First-principles data

When a neutral vacant I site in LiH2SeI in Pmma, orthorhombic (supercell of 40 atoms) is calculated with TM, the computed widest band gap in the vicinity of the Fermi level is 1.735 eV and the computed E_LUMO − E_HOMO is 0.733 eV.
When a neutral vacant Se site (next to 2 Hg and 2 Zn) in HgZn5Se3Te3 in Cm, monoclinic (supercell of 36 atoms) is calculated with HSE06, the computed widest band gap in the vicinity of the Fermi level is 1.651 eV and the computed E_LUMO − E_HOMO is 1.651 eV.
We ran HSE06 on a neutral Al-on-Ga antisite defect in GaAlBN3 in Cmc21, orthorhombic (supercell of 24 atoms) and found that its computed widest band gap in the vicinity of the Fermi level is 5.264 eV and its computed E_LUMO − E_HOMO is 5.264 eV.
We ran GGA-PBEsol on Ag substituting for Zn (site 4 of 4) in MgZn2O3 in P3m1 (1 in 16) and found that its computed widest band gap in the vicinity of the Fermi level is 0.825 eV and its computed E_LUMO − E_HOMO is 0.000 eV. In experiments on MgZn2O3 (alloy, P63mc), the band gap is 3.99 eV (film, optical transmission).
We ran HSE06 on In substituting for Hg in Ag2HgSiS4 in Pmn21 (1 in 4) and found that its computed widest band gap in the vicinity of the Fermi level is 1.345 eV and its computed E_LUMO − E_HOMO is 0.000 eV.
When barium lead zirconium oxide (BaPbZr2O6) in Cm, monoclinic is calculated with LC-ωPBE, the computed widest band gap in the vicinity of the Fermi level is 9.949 eV and the computed E_LUMO − E_HOMO is 9.949 eV.
When Bi incorporated on the Mn sublattice in kieserite-type H2MnSeO5 (sublattice concentration 1/4) is calculated with HSE06 (remark: not the ground state), the computed widest band gap in the vicinity of the Fermi level is 2.110 eV, the computed E_LUMO − E_HOMO is 2.110 eV, the M_tot per cell is 16 μ_B and the maximum atom-resolved spin moment is 4.431 μ_B.
We ran HSE06 on manganese titanium vanadium selenide (MnTiVSe4) in P1, triclinic and found that its computed widest band gap in the vicinity of the Fermi level is 0.908 eV, its computed E_LUMO − E_HOMO is 0.908 eV and its maximum atom-resolved spin moment is 4.516 μ_B.
When magnesium zinc oxide (Mg7ZnO8) in P4/mmm, tetragonal is calculated with SCAN, the computed widest band gap in the vicinity of the Fermi level is 3.658 eV and the computed E_LUMO − E_HOMO is 3.658 eV.
We ran TPSSh on post-titanite CaGe2O5 and found that its computed widest band gap in the vicinity of the Fermi level is 4.258 eV and its computed E_LUMO − E_HOMO is 4.258 eV.
When Cd3ZnSe2Te2 in Pmm2, orthorhombic is calculated with r²SCAN, the computed widest band gap in the vicinity of the Fermi level is 0.954 eV and the computed E_LUMO − E_HOMO is 0.954 eV.
When I incorporated on the Se sublattice (site 3 of 5) in Ge8SSe7 in Pm, monoclinic (sublattice concentration 1/14) is calculated with HSE06, the computed widest band gap in the vicinity of the Fermi level is 1.246 eV and the computed E_LUMO − E_HOMO is 0.000 eV.
When Mg2Cd4SeTe5 in P3m1, trigonal is calculated with GGA-PBEsol, the computed widest band gap in the vicinity of the Fermi level is 0.614 eV and the computed E_LUMO − E_HOMO is 0.614 eV.
We ran HSE06 on a neutral vacant Al site (site 4 of 5) in gallium aluminum nitride (GaAl5N6) in Amm2, orthorhombic (supercell of 48 atoms) (remark: doubtful: the cell isn't fully relaxed) and found that its computed widest band gap in the vicinity of the Fermi level is 3.659 eV and its computed E_LUMO − E_HOMO is 0.000 eV.
When a neutral Ga-on-Li antisite defect (site 2 of 2) in lithium aluminum gallium oxide (Li3AlGa2O6) in C2/m, monoclinic (supercell of 36 atoms) is calculated with evGW0@r2SCAN, the computed widest band gap in the vicinity of the Fermi level is 3.821 eV and the computed E_LUMO − E_HOMO is 3.635 eV.
When a neutral Mg-on-Zn antisite (site 1 of 3) in MgZn3S2Te2 in Pm (32-atom cell) is calculated with GGA-PBEsol, the computed widest band gap in the vicinity of the Fermi level is 0.728 eV and the computed E_LUMO − E_HOMO is 0.728 eV.
When Sn incorporated on the Al sublattice in yttrium aluminum nitride (YAlN2) in P-4m2, tetragonal (sublattice concentration 1/8) is calculated with HSE06, the computed widest band gap in the vicinity of the Fermi level is 1.393 eV and the computed E_LUMO − E_HOMO is 0.000 eV.
We ran HSE06 on Fe substituting for Co in Mg2CoH5 in P4/nmm (1 in 8) and found that its computed widest band gap in the vicinity of the Fermi level is 1.086 eV, its computed E_LUMO − E_HOMO is 1.086 eV, its M_tot per cell is 1 μ_B and its maximum atom-resolved spin moment is 0.681 μ_B. As measured, undoped Mg2CoH5 (P4/nmm) has a band gap of 2.0 eV (empty Mg p-states to valence band edge, X-ray absorption and emission).
When a neutral vacant O site (site 2 of 5) in CrPO5 in Cc, monoclinic (supercell of 28 atoms) is calculated with DD-r2SCANH (remark: doubtful), the computed widest band gap in the vicinity of the Fermi level is 2.180 eV.
We ran GGA-PBEsol on a neutral H interstitial defect in RhAsP in P1, triclinic (supercell of 36 atoms) and found that its computed widest band gap in the vicinity of the Fermi level is 0.258 eV and its computed E_LUMO − E_HOMO is 0.000 eV.
We ran HSE06 on Sn incorporated on the In sublattice (next to 4 Sb) in In2Al2AsSb3 in Pm, monoclinic (sublattice concentration 1/8) and found that its computed widest band gap in the vicinity of the Fermi level is 0.386 eV and its computed E_LUMO − E_HOMO is 0.000 eV.
We ran SCAN+rVV10 on SnSSe in R3m, rhombohedral and found that its computed widest band gap in the vicinity of the Fermi level is 0.847 eV and its computed E_LUMO − E_HOMO is 0.847 eV. Measurements on SnSSe (alloy, P-3m1) find a band gap of 1.59 eV (nanostructure, diffuse reflectance).
We ran WC on N substituting for O in LaOH in R-3m (1 in 8) and found that its computed widest band gap in the vicinity of the Fermi level is 2.410 eV and its computed E_LUMO − E_HOMO is 0.053 eV.
We ran DD-RSH-CAM on Na incorporated on the In sublattice in beta-indium monoselenide (sublattice concentration 1/16) and found that its computed widest band gap in the vicinity of the Fermi level is 0.928 eV and its computed E_LUMO − E_HOMO is 0.928 eV. In experiments on InSe (P63/mmc), the band gap is 1.34 eV (as the energy of the lowest free exciton, at 17 K, by optical absorption, on a single crystal).